{"compound": "ZrHf2PdSi4", "space_group": "Pm", "method": "DFT-PBEsol", "electronic density of states near the Fermi level (within about 0.4 eV) [states/eV per atom]": 0.493}
{"compound": "TiSnSi2Ge4", "space_group": "P2221", "system": "2 + 2 superlattice", "method": "DFT (LDA)", "electronic density of states near the Fermi level (within about 0.4 eV) [states/eV per atom]": 0.394}
{"compound": "HfSeTe", "space_group": "C2/m", "method": "DFT (LDA)", "electronic density of states near the Fermi level (within about 0.4 eV) [states/eV per atom]": 0.205}
{"compound": "SnPb", "space_group": "P4/nmm", "system": "2 + 2 superlattice", "method": "DFT-PBE", "remark": "doubtful: the k-mesh, or the interpolation on it, may be too coarse", "electronic density of states near the Fermi level (within about 0.4 eV) [states/eV per atom]": 0.498}
{"compound": "Zr2Br3Cl3", "space_group": "P-62m", "method": "PBE+D3(BJ)", "remark": "doubtful", "electronic density of states near the Fermi level (within about 0.4 eV) [states/eV per atom]": 0.298}
{"compound": "InNaO", "space_group": "P4/mmm", "method": "DFT (LDA)", "electronic density of states near the Fermi level (within about 0.4 eV) [states/eV per atom]": 0.238}
{"compound": "TiPtSiGe", "space_group": "P21", "system": "2 + 2 superlattice", "method": "optB88-vdW", "remark": "doubtful: differences from other cells or methods may come from unequal k-meshes, smearings or other settings", "electronic density of states near the Fermi level (within about 0.4 eV) [states/eV per atom]": 0.469}
{"compound": "Hf4H7O", "space_group": "P-43m", "method": "AM05", "electronic density of states near the Fermi level (within about 0.4 eV) [states/eV per atom]": 0.287}
{"compound": "HfTiTaNbN4", "space_group": "P2", "system": "2 + 2 superlattice", "method": "LAK", "electronic density of states near the Fermi level (within about 0.4 eV) [states/eV per atom]": 0.380}
{"compound": "Cd2ZnN2", "space_group": "I4/mmm", "method": "DFT-PBEsol", "electronic density of states near the Fermi level (within about 0.4 eV) [states/eV per atom]": 0.096}
{"compound": "α-Zr", "space_group": "P63/mmc", "method": "DFT-PBE", "electronic density of states near the Fermi level (within about 0.4 eV) [states/eV per atom]": 1.078}
{"compound": "NbSiC2", "space_group": "P63mc", "method": "TPSS", "electronic density of states near the Fermi level (within about 0.4 eV) [states/eV per atom]": 0.386}
{"compound": "TiWSe4", "space_group": "P-6m2", "method": "GFN1-xTB (tight binding)", "remark": "doubtful: it relaxed to a cell whose proportions differ from the given one's by over 8%", "electronic density of states near the Fermi level (within about 0.4 eV) [states/eV per atom]": 0.605, "max. Γ phonon freq. (computed cell) [cm⁻¹]": 295.9}
{"compound": "HfZrTi2Ge4", "space_group": "Pmm2", "system": "2 + 2 superlattice", "method": "rev-vdW-DF2", "electronic density of states near the Fermi level (within about 0.4 eV) [states/eV per atom]": 0.529}
{"compound": "NbWCN", "space_group": "Pmm2", "method": "AM05", "electronic density of states near the Fermi level (within about 0.4 eV) [states/eV per atom]": 0.155}
{"compound": "Ta4NbVN6", "space_group": "P-6", "system": "1 + 1 superlattice", "method": "DFT-r2SCAN", "electronic density of states near the Fermi level (within about 0.4 eV) [states/eV per atom]": 0.145}
{"compound": "TaNbRe2", "space_group": "C2/m", "method": "LAK", "electronic density of states near the Fermi level (within about 0.4 eV) [states/eV per atom]": 0.484}
{"compound": "YAl2SiGe", "space_group": "P3m1", "system": "3 + 3 superlattice", "method": "DFT-PBEsol", "electronic density of states near the Fermi level (within about 0.4 eV) [states/eV per atom]": 0.295}
{"compound": "LuScPBi", "space_group": "P2/m", "system": "1 + 1 superlattice", "method": "DFT-PBEsol", "electronic density of states near the Fermi level (within about 0.4 eV) [states/eV per atom]": 0.427}
{"compound": "Ti2TaVMo2", "space_group": "Imm2", "system": "1 + 1 superlattice", "method": "DFT-r2SCAN", "electronic density of states near the Fermi level (within about 0.4 eV) [states/eV per atom]": 0.795}
{"compound": "CoIr", "space_group": "P-6m2", "system": "3 + 3 superlattice", "method": "DFT-r2SCAN", "electronic density of states near the Fermi level (within about 0.4 eV) [states/eV per atom]": 0.972, "degree of spin polarisation around EF [%]": -21.45, "maximum atom-resolved spin moment [μ_B]": 1.949}
{"compound": "SrPd2AsP", "space_group": "I4mm", "method": "DFT-PBE", "electronic density of states near the Fermi level (within about 0.4 eV) [states/eV per atom]": 0.425}
{"compound": "body-centered cubic molybdenum", "method": "DFT-PBE", "electronic density of states near the Fermi level (within about 0.4 eV) [states/eV per atom]": 0.663, "unscreened plasma energy averaged over polarisation directions [eV]": 8.538, "direction-averaged ρλ [10⁻¹⁶ Ω m²]": 6.096, "observed": "plasma energy = 7.46 eV (Drude fit by eye to infrared optical constants); Mo (Im-3m): product of resistivity and mean free path = 7.7 10⁻¹⁶ Ω m² (film, 295 K, by Fuchs' model, Fuchs-Sondheimer fit of resistivity against thickness)"}
{"compound": "Pd2CoNiSi4", "space_group": "P21/m", "system": "2 + 2 superlattice", "method": "DFT-PBEsol", "electronic density of states near the Fermi level (within about 0.4 eV) [states/eV per atom]": 0.245}